DFT results

Within r2SCAN+rVV10, Pb7Se5Te2 (R-3m) is found to have an atomic volume of 30.4 Å^3/atom.
Within DFT (LDA), HfO2 (Pca21) (at 10 GPa) is found to have an atomic volume of 10.2 Å^3/atom. In experiments on HfO2 (P21/c) at ambient pressure, the volume is 11.53 Å³/atom (diffraction).
Within MS0, zinc-blende CuBr (at 0.5 GPa) is found to have an atomic volume of 22.4 Å^3/atom. In experiments on CuBr (F-43m) at ambient pressure, the volume is 23.03 Å³/atom (diffraction).
Within DFT (PBEsol), TaCoGe (P4/nmm) is found to have an atomic volume of 13.8 Å^3/atom.
TiCu2Ge (P4/mmm) was studied in DFT (r2SCAN), where its atomic volume equals 13.6 Å^3/atom.
Within DFT (PBEsol), TiNi2Si (Fm-3m) is found to have an atomic volume of 11.7 Å^3/atom.
BaHg2 (Imma) was studied in DFT (r2SCAN), where its atomic volume equals 31.7 Å^3/atom.
PtS (P42/m) was studied in r2SCAN+rVV10, where its atomic volume equals 17.0 Å^3/atom. In experiments on PtS (P42/mmc), the volume is 18.36 Å³/atom (diffraction).
Within Hartree-Fock, B7P2Bi3Sb2 (R3m) is found to have an atomic volume of 17.6 Å^3/atom.
CsRb3K2As2 (P3m1) (at 2 GPa) was studied in PET-OMAD-S (machine-learned potential), where its atomic volume equals 35.6 Å^3/atom.
delta-Sb2Te (+1% biaxial strain in the (0001) plane) was studied in rev-vdW-DF2, where its atomic volume equals 32.2 Å^3/atom.
Within DFT (LDA), BiAlF6 (R-3) is found to have an atomic volume of 12.7 Å^3/atom.
Within DFT (r2SCAN), CsCuClBr (Cmcm) is found to have an atomic volume of 30.4 Å^3/atom.
Within DFT (r2SCAN), In3GaN2As2 (Amm2) is found to have an atomic volume of 20.1 Å^3/atom.
rock-salt ZnS (Fm-3m) was studied in DFT (PBEsol), where its atomic volume equals 15.8 Å^3/atom. When ZnS (4-layer polytype, P63mc) is measured, the volume is 19.81 Å³/atom (diffraction).
Within DFT (LDA), IrCu2Ga (P4/mmm) is found to have an atomic volume of 12.4 Å^3/atom.
InAu2AsS4 (P1) (at 2 GPa) was studied in DFT (r2SCAN), where its atomic volume equals 22.4 Å^3/atom.
Within DFT (r2SCAN), Cd3ZnS2Te2 (P3m1) (at 4.5 GPa) is found to have an atomic volume of 26.4 Å^3/atom.
Within r2SCAN+D3(BJ)-ATM, SrCu2SiS4 (I-42m) (+3.6% biaxial strain in the (001) plane) is found to have an atomic volume of 19.7 Å^3/atom.
Pt2AgZn (P4/mmm) was studied in r2SCAN+D3(BJ)-ATM, where its atomic volume equals 15.0 Å^3/atom.
CsAuCl6 (R-3) was studied in r2SCAN+D3(BJ)-ATM, where its atomic volume equals 28.2 Å^3/atom.
Within DFT (r2SCAN), InGa3P3Sb (R3m) (+0.5% biaxial strain in the (0001) plane) is found to have an atomic volume of 23.9 Å^3/atom.
MgZn2CdTeSSe2 (Pm) was studied in PET-MAD-S 1.6+D3(BJ) (machine-learned potential), where its atomic volume equals 25.2 Å^3/atom.
Within hybrid DFT (HSE06), Ag2ZnSiS2Te2 (C2) is found to have an atomic volume of 25.2 Å^3/atom.